Calculated properties

Q: What does SevenNet-0+D3(BJ) (machine-learned potential) give for B2 N1 P1 [Pmm2] (at 0.5 GPa) (remark: doubtful: it relaxed to a cell whose proportions differ from the given one's by over 8%)?
A: The atomic volume is 12.3 Å3/atom.

As measured, SnSb (Fm-3m) has a volume of 28.79 Å³/atom (diffraction).
Task: estimate the AM05 result for NaCl-type SnSb.
Answer: atomic volume 28.6 Å3/atom